rhombohedral GeS in R3m, #160 by PBEsol -> density 4.527 g/cm³, mean distance to the nearest neighbour 2.560 Å, lattice constant a 3.757 Å, lattice constant c 9.422 Å, mean distance from the S site to its 6 nearest neighbours 2.684 Å [experimental value: GeS (amorphous): density = 3.31 g/cm³ (red-brown form, specific gravity)]
cubic K₃Sb in Fm3̄m, #225 by PBEsol -> lattice constant a 8.398 Å, density 2.680 g/cm³, mean distance to the nearest neighbour 3.637 Å [experimental value: a = 8.493 Å (cubic, BiF3 type), density = 2.59 g/cm³ (cubic, X-ray density)]
orthorhombic PtSi in Pnma by PET-OMAD-S (machine-learned potential) -> shear modulus (Hill average) 66.19 GPa, Young's modulus (Hill average) 177.8 GPa, Poisson's ratio (Hill average) 0.343, longitudinal speed of sound in a polycrystal 4.711 km/s, transverse speed of sound in a polycrystal 2.305 km/s, elastic Debye temperature 313.4 K
Ag2S in Pn-3m by r²SCAN -> calculated smallest direct gap 1.916 eV [experimental value: Ag2S (P21/c): band gap = 1.1 eV (approximate)]
cubic C in Fd3̄m, #227 by PET-OMat-S (machine-learned potential) -> mean lattice thermal conductivity at 300 K 2215 W/(m K), mean lattice thermal conductivity at 300 K with a single isotope of each element 3141 W/(m K) [experimental value: thermal conductivity = 2000 W/(m K) (diamond, 293 K)]
InP, uniaxially strained by +3% along [001], zero transverse strain by HSE06 -> calculated smallest direct gap 1.252 eV [experimental value: unstrained InP (sphalerite, F-43m): band gap = 1.35 eV (at Γ)]
orthorhombic OP₂Si₂ in Cmc2₁, #36 by revPBE -> hole mass (harmonic mean over directions) 0.714 m_e
α-CsCl in Pm-3m by PBE+D3(BJ) -> volume 35 Å³/atom [experimental value: volume = 34.84 Å³/atom (diffraction)]
B2 AlCo in Pm3̄m, #221, pressure: 5 GPa by PW91 -> volume 11 Å³/atom
beta-Sn in I4₁/amd, #141, pressure: 4.5 GPa by PBE+D3(BJ) -> density of states within about 0.2 eV of the Fermi level 0.441 states/eV per atom, mean Fermi velocity 13.38 10⁵ m/s
rock-salt SSc, uniaxially strained by +2.4% along [001], zero transverse strain by optB86b-vdW -> density of states within about 0.2 eV of the Fermi level 0.531 states/eV per atom, mean Fermi velocity 7.119 10⁵ m/s, Drude plasma energy (mean over directions) 6.628 eV, Drude plasma energy (in the basal plane) 6.704 eV, Drude plasma energy (along c) 6.472 eV, resistivity times mean free path, ρλ (mean over directions) 8.553 10⁻¹⁶ Ω m²
tetragonal BLiO₄Si in I4̄, #82 by HSEsol -> calculated band gap 8.4 eV
Mg3PbS4 in Pm-3m by PBEsol -> density 4.239 g/cm³, mean distance to the nearest neighbour 2.714 Å, lattice constant a 5.428 Å, mean distance from Pb to its 6 nearest neighbours 2.714 Å, mean distance from Mg to its 6 nearest neighbours 2.714 Å
cubic AlMoTiW in F4̄3m, #216 by r²SCAN -> volume 16 Å³/atom
rutile-type O₂Rh by vdW-DF-C09 -> formation energy -1.1 eV/atom [experimental value: formation enthalpy = -244.9 kJ/mol, or -0.8462 eV/atom (powder, 298.15 K, solid-state EMF cell)]
cubic AgMo₃ in Pm3̄m, #221 by LDA (remark: without LO-TO splitting) -> highest zone-center phonon 244 cm-1
zinc-blende BP in F-43m by PET-OMAD-S (machine-learned potential) (remark: without LO-TO splitting) -> highest zone-center phonon 791 cm-1 [experimental value: highest zone-centre phonon = 794 cm⁻¹ (zinc blende, 300 K, Raman scattering)]
rhombohedral CHf₂N in R3̄m, #166 by r²SCAN (remark: doubtful: it includes the strain energy of another functional's geometry) -> formation energy -1.6 eV/atom
tetragonal Si₄Ti₂WZr in I4̄m2, #119 by PBEsol -> lowest optical phonon at the zone centre (negative if imaginary) 54.59 cm⁻¹
alpha-Ca by PBEsol -> resistivity at 300 K 10 μΩ cm [experimental value: resistivity = 3.43 μΩ cm (fcc)]
rhombohedral STeZn₂ in R3m, #160, under biaxial strain of +2.25% in the (0001) plane by PBE+D3(BJ) -> calculated band gap 0.4 eV [experimental value: unstrained ZnS0.5Te0.5 (alloy): band gap = 2.36 eV]
ScAlN2 in P-4m2, -1.6% biaxial strain in the (001) plane by PBEsol -> lowest optical phonon at the zone centre (negative if imaginary) 258.7 cm⁻¹
wurtzite SZn in P6₃mc, #186, under biaxial strain of +2.25% in the (0001) plane by PBEsol -> lattice constant a 3.863 Å, lattice constant c 6.117 Å, density 4.093 g/cm³, mean distance to the nearest neighbour 2.329 Å, shortest distance from Zn to its first shell of neighbours 2.329 Å, longest distance from Zn to its first shell of neighbours 2.347 Å [experimental value: unstrained SZn (wurtzite 2H, P63mc): density = 4.09 g/cm³ (X-ray density); unstrained SZn (wurtzite, P63mc): a = 3.811, c = 6.234 Å (300 K)]
C15 LaPt2 in Fd-3m by LDA+SOC -> density of states within about 0.2 eV of the Fermi level 0.382 states/eV per atom